Computed values

Calculations on ordered Mg0.5Zn0.5 (P-6m2, #187) with PET-MAD-S 1.6 (machine-learned potential) (remark: without LO-TO splitting) yield a maximum zone-center phonon frequency (no LO-TO splitting) of 259 1/cm.

With MACE-MPA-0+D3(BJ) (machine-learned potential), we obtain for beta-Si3N4 (remark: without LO-TO splitting) a maximum zone-center phonon frequency (no LO-TO splitting) of 1005 1/cm. When it is measured, the highest zone-centre phonon is 1047 cm⁻¹ (Raman).

With EAM (force field), we obtain for TiAgAl2 (R3m, #160) (remark: without LO-TO splitting) a maximum zone-center phonon frequency (no LO-TO splitting) of 279 1/cm.

Calculations on In2GaAlO6 (Cm, #8) with DFT (PBE) (remark: without LO-TO splitting) yield a maximum zone-center phonon frequency (no LO-TO splitting) of 691 1/cm.

With RPBE, we obtain for ordered PbS0.5Se0.5 (R-3m, #166) (+4.5% shear strain between [1-100] and [0001]) (remark: without LO-TO splitting) a maximum zone-center phonon frequency (no LO-TO splitting) of 190 1/cm.

With optB88-vdW, we obtain for ordered W0.5Mo0.5Te2 (P-6m2, #187) (remark: without LO-TO splitting) a maximum zone-center phonon frequency (no LO-TO splitting) of 272 1/cm.

Calculations on Cd2GaTaBi4 (Pmm2, #25) with DFT (r2SCAN) (remark: without LO-TO splitting) yield a maximum zone-center phonon frequency (no LO-TO splitting) of 179 1/cm.

With MACE-MPA-0 (machine-learned potential), we obtain for anti-K2NiF4-type Ca4As2O (+2% uniaxial strain along [001]) (remark: without LO-TO splitting) a maximum zone-center phonon frequency (no LO-TO splitting) of 407 1/cm.

Calculations on ordered Ta0.5Nb0.5N (Imm2, #44) with PET-MAD-S 1.6 (machine-learned potential) (remark: without LO-TO splitting) yield a maximum zone-center phonon frequency (no LO-TO splitting) of 622 1/cm.

Calculations on Ag4In (P-6m2, #187) with DFT (PBEsol) (remark: without LO-TO splitting) yield a maximum zone-center phonon frequency (no LO-TO splitting) of 179 1/cm.

Calculations on wurtzite BP (-3% uniaxial strain along [11-20]) with MACE-MPA-0 (machine-learned potential) (remark: without LO-TO splitting) yield a maximum zone-center phonon frequency (no LO-TO splitting) of 519 1/cm. As measured, unstrained BP (zinc blende, F-43m) has a highest zone-centre phonon of 794 cm⁻¹ (300 K, Raman scattering).

With LAK, we obtain for trigonal Mg3Sb2 (remark: without LO-TO splitting) a maximum zone-center phonon frequency (no LO-TO splitting) of 249 1/cm.